Simulation summary

Ta5H3 in P1 by r²SCAN -> modulus of rigidity 63 GPa, elastic modulus 173 GPa
CaTe in F-43m by HSE06 -> computed minimum direct energy gap 3.89 eV, computed Eg (with SOC) 3.64 eV, calculated density 3.12 g/cm³, E_hull (compound itself excluded from the hull) 259 meV per atom; vs expt.: CaTe (B1, Fm-3m): density = 4.33 g/cm³; CaTe (Fm-3m): optical gap = 4.1 eV
CaSn3 in Pm-3m by r²SCAN+rVV10 -> calculated density 6.29 g/cm³, E_hull (compound itself excluded from the hull) 16 meV per atom, E_coh 3.56 eV atom⁻¹, total DOS at the Fermi energy 0.24 per eV per atom; vs expt.: density = 6.01 g/cm³ (273 K)
iron trigallide in P4₂/mnm, Beᵢ center by r²SCAN (remark: may include the filling of a band) -> binding energy for single-Be insertion -1.41 eV